DFT results

B6 Eu1 in No. 221 by r2SCANh -> V/N 10 A^3/atom; vs observed: volume 10.51 Å³/atom (diffraction)
Gd1 S3 Sc1 in No. 62 by vdW-DF3-opt2 -> V/N 21 A^3/atom; vs observed: volume 21.24 Å³/atom (diffraction)